compound	symmetry	functional	V/N [Å^3/atom]	observed
rhombohedral Sb3As	R-3m	PET-OMat-S (machine-learned potential)	29.8	-
orthorhombic Zr2PbCaO6	Pmm2	GGA-PBEsol	14.2	-
trigonal NiCoPd	P3m1	PET-OMat-S (machine-learned potential)	12.5	-
hexagonal Ni2SeS	P-6m2	GGA-PBE	14.5	-
PdSn	Pnma	GGA-PBE	20.0	volume 18.74 Å³/atom (diffraction)
tetragonal Al4NiMo	I4/mmm	EAM (force field)	19.9	-
monoclinic PdNiPt2Si4	Pm	GGA-PBEsol	14.1	-
cubic tellurium	Pm-3m	PET-OMat-S (machine-learned potential)	32.9	Te (P3121): volume 34.00 Å³/atom (diffraction)